Computed values

1. Mo$_3$As$_5$ (molybdenum arsenide) (C2/m, #12): r²SCAN+rVV10 cell volume per atom 16.9 Å³ per atom
2. CeThO$_4$ (cerium thorium oxide) (I4$_1$/amd, #141): r2SCAN cell volume per atom 14.0 Å³ per atom
3. ZrAg$_3$Si (zirconium silver silicide) (C2/m, #12): r2SCAN cell volume per atom 17.5 Å³ per atom
4. Y$_2$FeS$_5$ (yttrium iron sulfide) (P2$_1$/c, #14): r²SCAN+rVV10 cell volume per atom 20.2 Å³ per atom
5. Ca2RuO5 (P21/c): r²SCAN+rVV10 cell volume per atom 14.1 Å³ per atom
6. MoO$_3$ (molybdenum oxide) (Im$\bar{3}$, #204), no spin: r²SCAN+U cell volume per atom 12.6 Å³ per atom [experiment: MoO3 (Pnma): volume 12.69 Å³/atom (diffraction)]
7. CaNiSnN$_2$ (calcium nickel tin nitride) (C2/m, #12): r2SCAN cell volume per atom 13.3 Å³ per atom
8. Cr$_2$Cu$_5$Ga$_3$ intermetallic (P2$_1$/m, #11): r2SCAN cell volume per atom 12.9 Å³ per atom
9. Mg$_3$Mn$_2$N$_4$ (magnesium manganese nitride) (Cmcm, #63): r2SCAN cell volume per atom 10.5 Å³ per atom
10. Ag2Al (Immm), no spin: r2SCAN cell volume per atom 16.4 Å³ per atom
11. Ag3NiNbO5 (C2/m): r²SCAN+U cell volume per atom 12.5 Å³ per atom
12. Co$_2$ClF$_3$ (P$\bar{1}$, #2): r²SCAN+U+rVV10 cell volume per atom 14.1 Å³ per atom
13. ScIn$_3$O$_6$ (scandium indium oxide) (P$\bar{1}$, #2): r2SCAN cell volume per atom 12.8 Å³ per atom
14. CoGa$_4$ intermetallic (I4/mmm, #139): r2SCAN cell volume per atom 15.8 Å³ per atom
15. tetragonal scheelite BiVO$_4$ (I4$_1$/a, #88): r2SCAN cell volume per atom 12.7 Å³ per atom [experiment: BiVO4 (Pbcn): volume 13.44 Å³/atom (diffraction)]
16. Ru3Ge (P63/mmc): r2SCAN cell volume per atom 13.8 Å³ per atom